First-principles data

ScGaO₃ (R32) by MACE-MPA-0 (machine-learned potential) => C44 68.34 GPa, Poisson's ratio (Hill) 0.311, polycrystalline longitudinal sound velocity 7.536 km/s, transverse elastic wave velocity in the polycrystal 3.943 km/s, elastic-constant Debye temperature TD 590.6 K
MgSnAs₂ (P3m1) by revPBE (remark: doubtful) => C44 13.88 GPa, Poisson's ratio (Hill) 0.314, polycrystalline longitudinal sound velocity 3.908 km/s, transverse elastic wave velocity in the polycrystal 2.034 km/s, elastic-constant Debye temperature TD 218.1 K
ordered Mg₀.₂Zn₀.₈S (R3m) by PET-OMat-S (machine-learned potential) => C44 25.30 GPa, Poisson's ratio (Hill) 0.302, polycrystalline longitudinal sound velocity 5.469 km/s, transverse elastic wave velocity in the polycrystal 2.914 km/s, elastic-constant Debye temperature TD 352.7 K
Ta (Im-3m) by PBEsol => C44 83.61 GPa, Poisson's ratio (Hill) 0.344, polycrystalline longitudinal sound velocity 4.247 km/s, transverse elastic wave velocity in the polycrystal 2.074 km/s, elastic-constant Debye temperature TD 266.2 K [lab value: C44 = 82 GPa (bcc, 300 K, adiabatic), Poisson's ratio = 0.35 (annealed), longitudinal speed of sound = 4100 m/s, or 4.1 km/s (bcc), transverse speed of sound = 2 km/s (293 K), Debye temperature = 240 K (compiled low-temperature limit)]
Ga3Al3As5Sb (P3m1) by PET-OMat-S (machine-learned potential) => C44 33.73 GPa, Poisson's ratio (Hill) 0.241, theoretical Vickers hardness (Hv, empirical model) 5.721 GPa, polycrystalline longitudinal sound velocity 5.016 km/s, transverse elastic wave velocity in the polycrystal 2.929 km/s, elastic-constant Debye temperature TD 332.3 K
L12 Pt3Ga (Pm-3m) by PBEsol => C44 112.5 GPa, Poisson's ratio (Hill) 0.332, polycrystalline longitudinal sound velocity 4.513 km/s, transverse elastic wave velocity in the polycrystal 2.263 km/s, elastic-constant Debye temperature TD 308.5 K
HfZrTiN3 (P3m1) by PET-OMAD-S (machine-learned potential) => C44 187.1 GPa, Poisson's ratio (Hill) 0.260, polycrystalline longitudinal sound velocity 6.904 km/s, transverse elastic wave velocity in the polycrystal 3.935 km/s, elastic-constant Debye temperature TD 588.2 K
ScInGa₂O₆ (R3) by MACE-MPA-0 (machine-learned potential) => C44 69.90 GPa, Poisson's ratio (Hill) 0.319, polycrystalline longitudinal sound velocity 6.844 km/s, transverse elastic wave velocity in the polycrystal 3.531 km/s, elastic-constant Debye temperature TD 525.1 K